formula; space group; system; measured; theory; remark; result
YbHg2P2 (ytterbium mercury phosphide); #164; -; -; DFT-PBEsol; -; bulk elastic modulus 67 GPa
Zr2Ru6C (zirconium ruthenium carbide); #225; -; -; DFT (LDA); -; ΔEf -0.32 eV atom⁻¹
AuBi3O6 (gold bismuth oxide); #10; -; -; DFT (r2SCAN); -; θD from the mean sound velocity 237.3 K
carbon dioxide; #136; -; CO2 (Pa-3): volume = 14.82 Å³/atom (150 K, diffraction); rVV10; doubtful: two programs disagree under rVV10; cell volume per atom 14.0 Å³/atom
TaGe (tantalum germanide); #216; -; -; DFT (LDA); -; ΔEf 1.13 eV atom⁻¹
Ta2NbB6 (tantalum niobium boride); #166; -; -; DFT (LDA); -; electronic DOS in a window of about ±0.2 eV centered on the Fermi energy 0.333 states/eV per atom
CaGeSe2; #227; -; -; DFT-PBEsol; -; "second-order elastic constant C44 24.18 GPa; median of the energy distribution of optical transitions 3.819 eV; Poisson's ratio (Voigt–Reuss–Hill average) 0.242; longitudinal acoustic velocity (polycrystalline average) 4.759 km/s; aggregate shear-wave velocity VS 2.775 km/s; θD from the mean sound velocity 318.7 K"
In3Al4AsBi6; #160; under uniaxial strain of -0.8% in the [0001] direction; -; DFT-PBEsol; -; cell volume per atom 33.0 Å³/atom
ordered Sn0.8Ge0.2Te; #139; -; Sn0.8Ge0.2Te (alloy, NaCl type, Fm-3m): Debye temperature = 130 K (powder, effective value for Sn atoms, cubic phase, p-type, Mössbauer recoilless fraction); DFT-PBEsol; -; "second-order elastic constant C44 15.91 GPa; Poisson's ratio (Voigt–Reuss–Hill average) 0.242; longitudinal acoustic velocity (polycrystalline average) 3.662 km/s; aggregate shear-wave velocity VS 2.136 km/s; θD from the mean sound velocity 226.8 K"
CrNi6Sb (chromium nickel antimonide); #123; uniaxially strained by +1.6% along [110], zero transverse strain; -; DFT (r2SCAN); -; "electronic DOS in a window of about ±0.2 eV centered on the Fermi energy 0.952 states/eV per atom; degree of spin polarisation around EF 35.00 %; largest local spin magnetic moment μ_spin 2.650 μB"
lead metagermanate; #59; -; -; DFT (LDA); -; CBM effective mass 0.42 m0
Sc2IrZn; Fm-3m; -; -; DFT-PBEsol; -; "electronic DOS in a window of about ±0.2 eV centered on the Fermi energy 0.551 states/eV per atom; average Fermi velocity 5.169 10⁵ m/s"
ordered InP0.5As0.5; #166; -; -; DFT-PBEsol; without LO-TO splitting; highest optical phonon frequency at Γ 356 cm-1
Na2InBiBr6 (sodium indium bismuth bromide); #146; -; -; DFT (r2SCAN); -; cell volume per atom 33.9 Å³/atom
BaAl2Zr2O8 (barium aluminum zirconium oxide); #147; -; -; hybrid DFT (HSE06); -; "computed Eg (direct) 6.055 eV; hole effective mass (harmonic mean over directions) 4.265 m0"
Pb2CGe; #160; under uniaxial strain of +0.75% in the [0001] direction; -; DFT-PBEsol; -; computed Eg 0.00 eV
Sr2In2Se5; Ima2; -; -; BLYP; -; computed Eg 0.24 eV
TaVSi3C5; #156; -; -; PET-OMat-S (machine-learned potential); -; ΔEf -0.05 eV atom⁻¹
TiPtS2Se2; #6; -; -; GW (G0W0@r²SCAN); -; computed Eg 0.88 eV
C20H16Br2; P-1; -; -; rev-vdW-DF2; -; computed Eg (direct) 3.335 eV
Mg2ScSbN4; #31; -; -; evGW@r²SCAN; -; computed Eg 4.12 eV
Sc2MnCuAl4; Amm2; -; -; DFT-PBEsol; -; net spin moment 0.23 μB/atom
BaLa2PdO5; P4/mbm; -; -; SevenNet-0 (machine-learned potential); -; cell volume per atom 16.0 Å³/atom
Pd5P (palladium phosphide); #67; -; -; hybrid DFT (HSE06); -; computed Eg 0.00 eV
Hf3ZrC2S2; #187; ordered, space group P-6m2, 20% unlike pairs; -; PET-OMat-S (machine-learned potential); -; "Voigt–Reuss–Hill shear modulus 120.5 GPa; VRH Young's modulus 289.7 GPa; highest phonon frequency at q = 0 for the cell used in the calculation 591.4 cm-1; ΔE vs. P3m1 order -0.068 meV per atom; Poisson's ratio (Voigt–Reuss–Hill average) 0.202; longitudinal acoustic velocity (polycrystalline average) 5.733 km/s"
TiNbSe2Te2; #156; -; -; rVV10; -; electronic DOS in a window of about ±0.2 eV centered on the Fermi energy 0.651 states/eV per atom
Rh3CuAl4 intermetallic; #123; -; -; SevenNet-0 (machine-learned potential); -; "Voigt–Reuss–Hill shear modulus 33.47 GPa; VRH Young's modulus 94.15 GPa; second-order elastic constant C11 206.0 GPa; second-order elastic constant C12 157.0 GPa; second-order elastic constant C13 154.1 GPa; second-order elastic constant C33 177.2 GPa"
TaCo intermetallic; #123; -; -; DFT (r2SCAN); -; cell volume per atom 13.8 Å³/atom
ZrMn2Pd9; P4/mmm; +2.4% uniaxial strain along [100]; -; WC; -; "electronic DOS in a window of about ±0.4 eV centered on the Fermi energy 0.735 states/eV per atom; degree of spin polarisation around EF 9.85 %; largest local spin magnetic moment μ_spin 3.841 μB"
NaBaZnSb (sodium barium zinc antimonide); #216; -; -; DFT-PBEsol; doubtful; low-frequency dielectric constant 39.9
C2N2O6S2; #15; P = 3 GPa; -; HSE06+D3(BJ); -; computed Eg 5.31 eV
Ca3Y intermetallic; #65; P = 8 GPa; -; DFT (r2SCAN); -; "longest Ca–X distance (X = first-shell neighbor) 4.020 angstrom; ΔV/V -22.90 %"